* Sn3Cu2AgS8 in R-3m: r2SCAN meta-GGA volume 21.5 Å³ per atom
* In5GaAlN7 in #160: PET-MAD-S 1.6 (machine-learned potential) volume 11.5 Å³ per atom
* WPd3Cu2 in #123, -1% (001) biaxial strain: EAM (force field) volume 14.5 Å³ per atom
* C7H9NO2S in #1: r2SCAN+D3(BJ) volume 9.4 Å³ per atom [measured: volume 10.14 Å³/atom (295 K, diffraction)]
* HfPd2In in #123, [100] axis strained uniaxially by -1.5%: DFT (PBEsol) volume 17.7 Å³ per atom
* NaScS2 in #194: PET-OMAD-S (machine-learned potential) volume 19.9 Å³ per atom
* Li3Sc3Pd2PtSi3 in Imm2: DFT (PBEsol) volume 14.5 Å³ per atom
* AuCuFe2O4 in #187: DFT (PBEsol) (remark: doubtful: it relaxed to a cell whose proportions differ from the given one's by over 8%) volume 10.3 Å³ per atom
* Na2Zn7Al in #115: SevenNet-0 (machine-learned potential) volume 19.1 Å³ per atom
* Ag5Au2 in #139, +1% (100) biaxial strain: r2SCAN meta-GGA volume 17.5 Å³ per atom
* Ti2Co7 in Fmmm: DFT (PBEsol) volume 11.4 Å³ per atom
* AgAuGa2Se4 in #40: r2SCAN meta-GGA volume 25.0 Å³ per atom